First-principles data

## YInSe2S [Cc]
r2SCAN results
harmonic mean of the directional hole effective masses: 0.558 m_e
highest Γ-point phonon frequency of the simulation cell: 306.2 cm^-1
E_mix (ref. YInSe3 and YInS3, both R3c): 1.494 meV atom⁻¹

## triclinic InLiSeSnTe3 [P1]
PBEsol results
harmonic mean of the directional hole effective masses: 0.257 m_e
modulus of rigidity (Hill average): 12.19 GPa
VRH Young's modulus: 30.93 GPa
Poisson's ratio νH in the Hill approximation: 0.269
polycrystalline P-wave velocity: 2.710 km s⁻¹

## tetragonal InO4V [I4_1/a]
r2SCAN results
remark: without LO-TO splitting
maximum zone-center phonon frequency (no LO-TO splitting): 833 cm^-1
observed: InO4V (Cmcm): highest zone-centre phonon = 918 cm⁻¹ (Raman)

## TaW3Mo4 [Pmmm], on the lattice of TaV3Mo4
r2SCAN+SOC results
calculated band gap: 0.00 eV